First-principles data

* orthorhombic NiNbTi (#46): HSE06 hybrid DFT calculated band gap 0.00 eV
* K2HgSiSe4 (I-42m): DFT (PBEsol) (remark: without LO-TO splitting) highest optical phonon frequency at Γ 390 1/cm
* orthorhombic BiPtTe (#31), +2.4% axial strain along [001] at fixed cross-section: DFT (PBEsol) lowest zone-centre optic mode frequency (negative when imaginary) 51.43 1/cm
* hexagonal TiZrHf2N4 (#187): AM05 average volume per atom 10.9 Å³ per atom
* monoclinic Ru3WNbTa (#6): HSE06 hybrid DFT (remark: doubtful: it includes the strain energy of another functional's geometry) ΔEf -0.34 eV per atom
* hexagonal VTa2C (#194): PET-OMat-S (machine-learned potential) ΔEf -0.26 eV per atom
* tetragonal MoHfN (#129): DFT-LDA density of electronic states g(E) within roughly 0.2 eV on either side of the Fermi level 0.393 states/eV per atom
* tetragonal Zn2PBr (#122), [001] axis strained uniaxially by -0.5%: r2SCAN meta-GGA (remark: without LO-TO splitting) highest optical phonon frequency at Γ 413 1/cm
* Ca3SrTaNbO9 (P3m1): N12 average electronic part of the relative permittivity 3.770, static refractive index n(0) averaged over directions 1.942, birefringence (ne − no) -0.174
* monoclinic PdSe2 (#14), +2% (001) biaxial strain: r²SCAN+rVV10 average volume per atom 22.3 Å³ per atom [expt.: unstrained PdSe2 (Pbca): volume 21.20 Å³/atom (diffraction)]
* monoclinic Zr2HfN (#5), [100] axis strained uniaxially by +0.5%: HSE06 hybrid DFT average volume per atom 18.0 Å³ per atom
* rhombohedral PdHf2Te3Se3 (#146): rVV10 shear modulus (VRH average) 13.15 GPa, Young's modulus E in the Hill approximation 34.52 GPa, C11 68.13 GPa, C12 27.10 GPa, C13 16.39 GPa, C33 36.88 GPa